Computed values

When Al2NP (R3m) ((0001) biaxial strain, ε = -0.75%) is calculated with optB86b-vdW, the cell volume per atom is 15.0 Å³ per atom.

We ran GFN1-xTB (tight binding) on SiSn (Pmma) ((100) biaxial strain, ε = -1.2%) and found that its cell volume per atom is 26.5 Å³ per atom.

When NbAlO4 (P-4m2) (pressurized to 6 GPa) is calculated with DFT (PBEsol), the cell volume per atom is 9.4 Å³ per atom.

We ran PBE+D3 on gamma-Si3N4 (Fd-3m) and found that its cell volume per atom is 8.4 Å³ per atom. Experimentally, Si3N4 (P63/m) has a volume of 10.39 Å³/atom (150 K, diffraction).

We ran DFT (PBE) on Mo3P (I-42m) ((001) biaxial strain, ε = -0.5%) and found that its cell volume per atom is 14.6 Å³ per atom. When unstrained Mo3P (I-42m) is measured, the volume is 14.46 Å³/atom (173 K, diffraction).

When AlCuCoTi (P4mm) is calculated with DFT (PBEsol), the cell volume per atom is 12.7 Å³ per atom.

When SnPbSe2 (R-3m) (+1.2% axial strain in the [11-20] direction) is calculated with PET-OMat-S (machine-learned potential), the cell volume per atom is 29.0 Å³ per atom.

When Fe6PtNi (P4/mmm) (-1.5% uniaxial strain along [100]) is calculated with DFT (PBEsol), the cell volume per atom is 11.8 Å³ per atom.